DFT (r2SCAN) gives Rb₂CuCl₄ [No. 64] a spin moment of Cu of 0.58 μB.

HSEsol predicts that Ba₂CuTeO₆ [No. 12] has a spin moment of Cu of 0.73 μB.

optB86b-vdW gives YBCO-124 (Ba2YCu4O8) a spin moment of Cu of 0.00 μB.

r2SCAN+U gives trippkeite (CuAs₂O₄) a spin moment of Cu of 0.72 μB.

optB86b-vdW gives Ba₂Cu₃O₄Cl₂ [No. 139] a spin moment of Cu of 0.43 μB. Experiment gives Ba2Cu3O4Cl2 (I4/mmm) an ordered moment of 0.61 μB (for Cu, the larger of two copper sites' nearly equal moments, at 5 K, by neutron diffraction, on a powder).

BEEF-vdW predicts that T′-phase Nd₂CuO₄ (remark: 4f moments left out) has a spin moment of Cu of 0.07 μB. Measurements on it find an ordered moment of 0.46 μB (for Cu, neutron scattering).

r2SCAN+D3 gives CuSO₄ [No. 62] a spin moment of Cu of 0.71 μB. Experimentally, CuSO4 (Pnma) has an ordered moment of 1 μB (powder, for Cu, neutron diffraction).

DFT (PBEsol) gives santarosaite (CuB₂O₄) a spin moment of Cu of 0.63 μB.

HSE06+D3 predicts that green phase BaTm₂CuO₅ (remark: 4f moments left out) has a spin moment of Cu of 0.71 μB.

r2SCAN+D4 predicts that Ca₂CuO₃ [No. 71] has a spin moment of Cu of 0.48 μB. Experimentally, it has an ordered moment of 0.09 μB (quasi one-dimensional corner-sharing Cu-O chain structure, single crystal, for Cu, zero-field muon spin relaxation).

DFT (PBEsol) gives tolbachite (CuCl₂) a spin moment of Cu of 0.45 μB. Experimentally, it has an ordered moment of 0.5 μB (for Cu, at 2 K, by neutron diffraction, on a powder).

r2SCAN+D4 predicts that CaCuP2O7 [P21/c] has a spin moment of Cu of 0.72 μB.

BLYP predicts that type-a KCuF₃ has a spin moment of Cu of 0.60 μB. Measurements on it find an ordered moment of 0.49 μB (for Cu, neutron diffraction).

r2SCAN+D4 predicts that Sr₂CuO₂Br₂ [No. 139] has a spin moment of Cu of 0.50 μB.

BLYP predicts that BaEr2CuO5 [Pnma] (remark: 4f moments left out) has a spin moment of Cu of 0.53 μB.

r2SCAN+D3 predicts that Cu₂O(SO₄) [No. 12] has a spin moment of Cu of 0.65 μB. Experiment gives it an ordered moment of 0.86 μB (monoclinic dolerophanite, for Cu, 1.5 K, neutron powder diffraction).

r2SCAN+U predicts that BaY₂CuO₅ [No. 62] has a spin moment of Cu of 0.65 μB. In experiments on it, the ordered moment is 0.55 μB (orthorhombic Pnma, for Cu, neutron diffraction).

HSEsol gives Cs₂CuCl₄ [No. 62] a spin moment of Cu of 0.65 μB.

hybrid DFT (HSE06) predicts that CuCd(SeO₃)₂ [No. 14] has a spin moment of Cu of 0.75 μB.

B3LYP gives haydeeite (Cu₃Mg(OH)₆Cl₂) a spin moment of Cu of 0.74 μB.

r2SCAN+U predicts that Sr₂CuO₂Cl₂ [No. 139] has a spin moment of Cu of 0.58 μB. Experiment gives it an ordered moment of 0.34 μB (K2NiF4 type, single crystal, for Cu, 10 K, neutron diffraction).

PBE+D3 gives CuSiO₃·H₂O dioptase a spin moment of Cu of 0.59 μB.

DFT (r2SCAN) gives BiCu₃O₂(SeO₃)₂Cl francisite a spin moment of Cu of 0.68 μB.

DFT (r2SCAN) predicts that Ba2YCu3O7 [Pmmm] has a spin moment of Cu of 0.40 μB.

r2SCAN+rVV10 gives CuHg(SeO3)2 [P21/c] a spin moment of Cu of 0.68 μB.

DFT (PBE) gives brown phase BaNd₂CuO₅ (remark: 4f moments left out) a spin moment of Cu of 0.55 μB.

PBEsol with its own U and V gives CuSO₄·5H₂O [No. 2] (structure from r2SCAN with the rVV10 vdW correction) a spin moment of Cu of 0.80 μB.

r2SCAN+rVV10 predicts that BaCuB₂O₅ [No. 5] has a spin moment of Cu of 0.67 μB.